Formula & Symmetry & Case & Theory & Remark & Calculated band gap [eV] & measured \\
\hline
caesium lithium sulphate (CsLiSO$_{4}$) & Pnma, #62 & - & HSEsol & - & 7.09 & - \\
marcasite-type ruthenium diarsenide & Pnnm, #58 & on the r2SCAN structure & HSE06 with spin-orbit coupling & - & 0.97 & optical gap = 0.8 eV (300 K, direct, approximate) \\
AlVTe$_{2}$O$_{8}$ & P2$_{1}$/c, #14 & - & r2SCAN0 & - & 5.18 & band gap = 2.9 eV (UV-vis diffuse reflectance) \\
ZrTe$_{3}$O$_{8}$ & Ia$\bar{3}$, #206 & - & r2SCAN+D3 & - & 4.25 & - \\
orthorhombic cesium lead tribromide & Pnma, #62 & - & vdW-DF2 & it relaxed far from the starting structure & 2.28 & - \\
RbBa$_{2}$P$_{5}$O$_{15}$ & Pc, #7 & - & B3LYP & - & 7.27 & - \\
double perovskite Ba2MgWO6 & Fm-3m & - & PBE & - & 2.90 & - \\
Tl$_{2}$Hg$_{3}$Se$_{4}$ & C2/c, #15 & - & HSEsol & - & 1.71 & optical gap = 1.57 eV (at an unstated temperature) \\